Computed values

DFT-r2SCAN gives rhombohedral WYbMg$_2$O$_6$ [R3] an energy of formation of -3.01 eV/atom.
Experiment gives CuMnO2 (P-1) an ordered moment of 3.05 μB (triclinic, magnetically ordered, powder, for Mn, earlier neutron diffraction). DFT (LDA) gives CuMnO2 [P-1] a largest spin moment on one atom of 3.760 μB.
HSE06+D3 gives monoclinic ZnN$_3$ [P2$_1$/c] (using the HgN$_3$ cell parameters) (remark: doubtful: a control may not isolate what it is meant to, or may not be quite as described) a computed band gap of 3.38 eV.
DFT-r2SCAN predicts that La4Ag5Au [Amm2] has a bulk modulus of 54 GPa.